{"formula": "hexagonal ordered Co₅Ge₁.₅Si₁.₅", "sg": "#189", "xc": "r2SCAN", "largest atomic magnetic moment [Bohr magnetons]": 1.21, "saturation magnetisation μ_0M_s [T]": 0.67, "abs(P(E_F)) [%]": 28, "lowest energy among non-FM spin configurations, referenced to FM [meV per magnetic atom]": 12.7}
{"formula": "monoclinic La₂NiInO₆", "sg": "#7", "xc": "r2SCAN+U", "remark": "the magnetic order is undecided", "largest atomic magnetic moment [Bohr magnetons]": 1.44, "saturation magnetisation μ_0M_s [T]": 0.09, "abs(P(E_F)) [%]": 100, "lowest energy among non-FM spin configurations, referenced to FM [meV per magnetic atom]": 0.0}
{"formula": "cubic Cu₆ThO₈", "sg": "#225", "xc": "r2SCAN+U", "largest atomic magnetic moment [Bohr magnetons]": 0.62, "saturation magnetisation μ_0M_s [T]": 0.00, "lowest energy among non-FM spin configurations, referenced to FM [meV per magnetic atom]": -54}
{"formula": "monoclinic MnV₄O₅", "sg": "#12", "xc": "r2SCAN+U", "largest atomic magnetic moment [Bohr magnetons]": 4.18, "lowest energy among non-FM spin configurations, referenced to FM [meV per magnetic atom]": -253}
{"formula": "Ag3NiNbO5", "sg": "P21", "xc": "r2SCAN+U", "remark": "the magnetic order is undecided", "largest atomic magnetic moment [Bohr magnetons]": 1.68, "saturation magnetisation μ_0M_s [T]": 0.04, "lowest energy among non-FM spin configurations, referenced to FM [meV per magnetic atom]": 0.0}
{"formula": "cubic CuFeRh₄O₈", "sg": "#216", "xc": "r2SCAN+U", "largest atomic magnetic moment [Bohr magnetons]": 3.76, "saturation magnetisation μ_0M_s [T]": 0.38, "lowest energy among non-FM spin configurations, referenced to FM [meV per magnetic atom]": 2.8}
{"formula": "LuTiO₃ perovskite", "xc": "r2SCAN+U", "largest atomic magnetic moment [Bohr magnetons]": 0.68, "saturation magnetisation μ_0M_s [T]": 0.21, "lowest energy among non-FM spin configurations, referenced to FM [meV per magnetic atom]": 4}
{"formula": "tetragonal CoPd", "sg": "#123", "xc": "r2SCAN", "largest atomic magnetic moment [Bohr magnetons]": 2.17, "saturation magnetisation μ_0M_s [T]": 1.06, "abs(P(E_F)) [%]": 64, "lowest energy among non-FM spin configurations, referenced to FM [meV per magnetic atom]": 72, "observed": "CoPd (alloy, Fm-3m): ordered moment 2 μB (for Co, neutron diffuse scattering); CoPd (Fm-3m): saturation moment per atom 1.16 μB (extrapolated to 0 K and infinite field, magnetic induction)"}
{"formula": "Mn2Pd4As", "sg": "P-4m2", "xc": "r2SCAN", "largest atomic magnetic moment [Bohr magnetons]": 4.07, "saturation magnetisation μ_0M_s [T]": 0.00, "abs(P(E_F)) [%]": 0.00, "lowest energy among non-FM spin configurations, referenced to FM [meV per magnetic atom]": -9}
{"formula": "tetragonal CoIrO₃", "sg": "#113", "xc": "r2SCAN+U", "largest atomic magnetic moment [Bohr magnetons]": 2.44, "saturation magnetisation μ_0M_s [T]": 0.00, "abs(P(E_F)) [%]": 0.00, "lowest energy among non-FM spin configurations, referenced to FM [meV per magnetic atom]": -102}
{"formula": "monoclinic CrTcOF₅", "sg": "#13", "xc": "r2SCAN+U", "largest atomic magnetic moment [Bohr magnetons]": 2.40, "saturation magnetisation μ_0M_s [T]": 0.00, "lowest energy among non-FM spin configurations, referenced to FM [meV per magnetic atom]": -144}
{"formula": "orthorhombic Au₂RuO₅", "sg": "#55", "xc": "r2SCAN", "largest atomic magnetic moment [Bohr magnetons]": 0.79, "saturation magnetisation μ_0M_s [T]": 0.00, "abs(P(E_F)) [%]": 0.00, "lowest energy among non-FM spin configurations, referenced to FM [meV per magnetic atom]": -16}